Simulation summary

KGaTe$_2$ (space group I4/mcm) / DFT-PBEsol / theoretical direct gap E$_g$,dir 0.789 eV
germanium oxide (GeO$_2$) (space group Ima2), [100] axis strained uniaxially by +1% / r2SCAN+SOC / theoretical direct gap E$_g$,dir 4.604 eV [measured: unstrained GeO2 (rutile, P42/mnm): band gap = 4.68 eV (10 K, optical absorption)]
NaInTiF6 (space group P312) / DFT-HSE06 / theoretical direct gap E$_g$,dir 4.232 eV / harmonic average of the effective mass of holes over crystal directions 1.772 m_e / arithmetic mean of the Voigt and Reuss shear moduli 7.24 GPa / Hill-averaged Young's modulus 19.52 GPa / elastic stiffness constant C$_{11}$ 39.73 GPa / elastic stiffness constant C$_{12}$ 24.58 GPa
Pb6CdSTe6 (space group R3m), -0.75% biaxial strain in the (0001) plane / DFT-PBEsol / theoretical direct gap E$_g$,dir 0.549 eV